PBE0-1/3 predicts that Mg incorporated on the Mo sublattice (Mg_{Mo}) (site 1 of 2) in α-nickel(II) molybdate (substitution level 1/4) has a computed widest gap in the density of states around EF of 1.836 eV, a computed E_LUMO − E_HOMO of 1.836 eV, a total magnetic moment per cell of 6 μ_B and a largest single-site spin moment (m_max) of 1.735 μ_B. When undoped NiMoO4 (monoclinic alpha-NiMoO4, C2/m) is measured, the band gap is 2.35 eV (powder, UV-Vis absorption).